DFT results

When CdMnTe2 (Pmmm) is calculated with LAK (remark: doubtful), the density of states within about 0.4 eV of the Fermi level is 0.128 states/eV per atom.
We ran DFT (LDA) on a sheet of Si and found that its mean in-plane Young's modulus of the sheet is 74.01 N/m.
When cinnabar (HgS) is calculated with rev-vdW-DF2 (remark: without LO-TO splitting), the top optical phonon is 313 cm-1. Experiment gives it a highest zone-centre phonon of 342 cm⁻¹ (Raman and infrared spectroscopy).
We ran LDA+U on CsFeBr4 (P4/mmm) and found that its net moment is 0.0 μB/atom.